Simulation summary

1. CrB-type ThPt: PBEsol + SOC ω_p (E ∥ a) 4.9 eV, ħω_p,b 4.4 eV, plasma frequency ω_p along c 4.5 eV
2. titanium phosphide Ti4P3 (space group #220): DFT (r2SCAN) Drude plasma energy 3.1 eV, rms Fermi velocity 0.30 ×10⁶ m/s, logarithmic average phonon frequency ω_log 24 meV, α²F(ω)/ω-weighted RMS phonon energy 27 meV, electron-phonon coupling constant λ times mean square phonon energy 450 meV², λ-weighted median phonon energy 25 meV
3. Y3Rh2PdSn3 (space group P-62m): PBEsol + SOC Drude plasma energy 3.4 eV, rms Fermi velocity 0.47 ×10⁶ m/s, logarithmic average phonon frequency ω_log 12 meV, α²F(ω)/ω-weighted RMS phonon energy 14 meV, electron-phonon coupling constant λ times mean square phonon energy 59 meV², λ-weighted median phonon energy 13 meV
4. intermetallic Cu7Ag (space group #123): DFT (r2SCAN) ω_p (E ∥ a) 8.8 eV, plasma frequency ω_p along c 8.5 eV
5. L11 PtCu: PBEsol + SOC Drude plasma energy 6.4 eV, rms Fermi velocity 0.71 ×10⁶ m/s, spin-summed Fermi-level DOS 0.40 per eV per atom, dimensionless electron–phonon coupling (EPC) strength λ 0.15, electron–phonon transport coupling constant λ_tr 0.15, energy below which phonons contribute 50% of the transport coupling constant λ_tr 17 meV
6. tin germanide Sn3Ge (space group #115): PBEsol + SOC Drude plasma energy 1.5 eV, rms Fermi velocity 0.62 ×10⁶ m/s, logarithmic average phonon frequency ω_log 10 meV, α²F(ω)/ω-weighted RMS phonon energy 17 meV, electron-phonon coupling constant λ times mean square phonon energy 15 meV², λ-weighted median phonon energy 15 meV
7. rock salt thulium bismuthide: DFT (r2SCAN) Drude plasma energy 2.2 eV, rms Fermi velocity 0.71 ×10⁶ m/s, spin-summed Fermi-level DOS 0.11 per eV per atom, dimensionless electron–phonon coupling (EPC) strength λ 0.10, electron–phonon transport coupling constant λ_tr 0.11, energy below which phonons contribute 50% of the transport coupling constant λ_tr 14 meV
8. YB2C2 (space group #127): DFT (r2SCAN) Drude plasma energy 5.2 eV, rms Fermi velocity 0.77 ×10⁶ m/s, spin-summed Fermi-level DOS 0.18 per eV per atom, dimensionless electron–phonon coupling (EPC) strength λ 0.50, electron–phonon transport coupling constant λ_tr 0.53, energy below which phonons contribute 50% of the transport coupling constant λ_tr 38 meV; vs experiment: electron–phonon coupling constant = 0.4 (polycrystal, by McMillan's formula, McMillan formula with Tc = 1.0 K)
9. beta-V2O(PO4) (space group #141): DFT (PBEsol) spin-resolved plasma frequency (majority channel) 1.3 eV, density of states at the Fermi energy in the majority spin channel 0.43 per eV per atom, majority-spin electron–phonon coupling constant λ 1.30, electron–phonon transport coupling constant λ_tr for majority-spin carriers 1.32, ħω_p (minority spin) 1.4 eV, density of states at the Fermi energy in the minority spin channel 0.06 per eV per atom
10. La8As4PS3 (space group #166): DFT (r2SCAN) ω_p (E ∥ a) 3.8 eV, plasma frequency ω_p along c 3.9 eV
11. calcium nickel silicide CaNi2Si (space group #194): DFT (r2SCAN) Drude plasma energy 5.6 eV, rms Fermi velocity 0.61 ×10⁶ m/s, logarithmic average phonon frequency ω_log 20 meV, α²F(ω)/ω-weighted RMS phonon energy 23 meV, electron-phonon coupling constant λ times mean square phonon energy 180 meV², λ-weighted median phonon energy 20 meV
12. Sc3GeS2 (space group #71): DFT (r2SCAN) Drude plasma energy 4.1 eV, rms Fermi velocity 0.66 ×10⁶ m/s, logarithmic average phonon frequency ω_log 25 meV, α²F(ω)/ω-weighted RMS phonon energy 28 meV, electron-phonon coupling constant λ times mean square phonon energy 180 meV², λ-weighted median phonon energy 28 meV
13. intermetallic Zr6CuBi2 (space group #189): PBEsol + SOC ω_p (E ∥ a) 1.8 eV, plasma frequency ω_p along c 4.0 eV
14. hexagonal nickel nitride: DFT (r2SCAN) Drude plasma energy 3.0 eV, rms Fermi velocity 0.24 ×10⁶ m/s, spin-summed Fermi-level DOS 0.59 per eV per atom, dimensionless electron–phonon coupling (EPC) strength λ 0.31, electron–phonon transport coupling constant λ_tr 0.29, energy below which phonons contribute 50% of the transport coupling constant λ_tr 20 meV
15. intermetallic Pt2PdIn (space group #123): DFT (r2SCAN) ω_p (E ∥ a) 5.1 eV, plasma frequency ω_p along c 4.6 eV
16. intermetallic Ta8W (space group #139): PBEsol + SOC Drude plasma energy 7.0 eV, rms Fermi velocity 0.54 ×10⁶ m/s, logarithmic average phonon frequency ω_log 13 meV, α²F(ω)/ω-weighted RMS phonon energy 15 meV, electron-phonon coupling constant λ times mean square phonon energy 160 meV², λ-weighted median phonon energy 14 meV
17. yttrium ruthenium aluminum germanide Y2RuAl4Ge2 (space group #139): DFT (r2SCAN) Drude plasma energy 3.4 eV, rms Fermi velocity 0.48 ×10⁶ m/s, spin-summed Fermi-level DOS 0.36 per eV per atom, dimensionless electron–phonon coupling (EPC) strength λ 0.40, electron–phonon transport coupling constant λ_tr 0.39, energy below which phonons contribute 50% of the transport coupling constant λ_tr 21 meV
18. dysprosium ruthenium boride DyRu4B4 (space group #142): DFT (PBEsol) ω_p (E ∥ a) 2.4 eV, plasma frequency ω_p along c 2.0 eV
19. intermetallic FeAl6 (space group #63): DFT (r2SCAN) Drude plasma energy 3.3 eV, rms Fermi velocity 0.41 ×10⁶ m/s, spin-summed Fermi-level DOS 0.35 per eV per atom, dimensionless electron–phonon coupling (EPC) strength λ 0.45, electron–phonon transport coupling constant λ_tr 0.45, energy below which phonons contribute 50% of the transport coupling constant λ_tr 26 meV
20. CaIrGe3 (space group I4mm): PBEsol + SOC Drude plasma energy 4.0 eV, rms Fermi velocity 0.59 ×10⁶ m/s, spin-summed Fermi-level DOS 0.33 per eV per atom, dimensionless electron–phonon coupling (EPC) strength λ 0.47, electron–phonon transport coupling constant λ_tr 0.46, energy below which phonons contribute 50% of the transport coupling constant λ_tr 13 meV
21. praseodymium rhodium boride PrRh3B2 (space group #191): DFT (r2SCAN) Drude plasma energy 5.0 eV, rms Fermi velocity 0.49 ×10⁶ m/s, spin-summed Fermi-level DOS 0.54 per eV per atom, dimensionless electron–phonon coupling (EPC) strength λ 0.83, electron–phonon transport coupling constant λ_tr 0.96, energy below which phonons contribute 50% of the transport coupling constant λ_tr 12 meV
22. WP2 (space group Cmc21): DFT (r2SCAN) ω_p (E ∥ a) 2.4 eV, ħω_p,b 2.0 eV, plasma frequency ω_p along c 2.6 eV
23. intermetallic HfZnGaAl (space group #47): PBEsol + SOC Drude plasma energy 5.9 eV, rms Fermi velocity 0.93 ×10⁶ m/s, logarithmic average phonon frequency ω_log 18 meV, α²F(ω)/ω-weighted RMS phonon energy 22 meV, electron-phonon coupling constant λ times mean square phonon energy 100 meV², λ-weighted median phonon energy 17 meV
24. tetragonal TaNi3: PBEsol + SOC Drude plasma energy 4.3 eV, rms Fermi velocity 0.46 ×10⁶ m/s, spin-summed Fermi-level DOS 0.38 per eV per atom, dimensionless electron–phonon coupling (EPC) strength λ 0.16, electron–phonon transport coupling constant λ_tr 0.16, energy below which phonons contribute 50% of the transport coupling constant λ_tr 22 meV